Benchmark for NaCuPO4 (P21/c)

Volume: calculated: r2SCAN meta-GGA 10.94 Å³/atom; r²SCAN+U 10.92 Å³/atom | measured: 10.92 Å³/atom (297 K, diffraction)